DFT results

* CuOsZr2 [P4/mmm]: PET-OMAD-S (machine-learned potential) average volume per atom 17.1 Å3/atom
* Al2AsP [P-4m2]: GFN1-xTB (tight binding) average volume per atom 21.4 Å3/atom
* TaRb3O8 [I-42m]: MACE-MPA-0 (machine-learned potential) average volume per atom 17.8 Å3/atom; vs observed: volume = 16.76 Å³/atom (diffraction)
* GeHfN2O [Cm]: DFT (PBE) average volume per atom 16.1 Å3/atom
* AgTl [Pm-3m]: r2SCAN+D3(BJ) average volume per atom 22.1 Å3/atom
* AlGaIn2O6 [R-3]: SevenNet-0+D3(BJ) (machine-learned potential) average volume per atom 10.7 Å3/atom
* ZnHgCdTe3 [Imm2]: Stillinger-Weber (force field) average volume per atom 31.9 Å3/atom
* NaCl-type InAs: DFT (PBEsol) average volume per atom 22.6 Å3/atom; vs observed: InAs (F-43m): volume = 27.79 Å³/atom (diffraction)